First-principles data

crystal  symmetry  system  theory  volume [Å³ per atom]  measured
Li2 O3 Rb1  Imm2  -  vdW-DF2  15.0  -
Ni$_4$AgSb  #12  -  r2SCAN  13.0  -
TaPt  #51  -  r2SCAN  16.2  -
Cl$_3$F  #36  pressurized to 2 GPa  PET-OMAD-S+D3(BJ) (machine-learned potential)  19.5  -
Ti$_3$Cu  #223  -  r2SCAN  15.4  Ti3Cu (P4/mmm): volume = 15.53 Å³/atom (diffraction)
RuRh$_7$  #225  -  revTPSS  13.5  -
BiAlS$_3$  #11  -  r2SCAN  23.7  -
TaMo  Cmmm  -  r2SCAN  16.7  -